Calculated properties

When TiO2 (P42/mnm) at ambient pressure is measured, the volume is 10.41 Å³/atom (diffraction). Within Buckingham (force field), TiO2 (titanium(IV) oxide) (No. 137) (at 7.5 GPa) is found to have a volume per atom of 9.2 A^3/atom.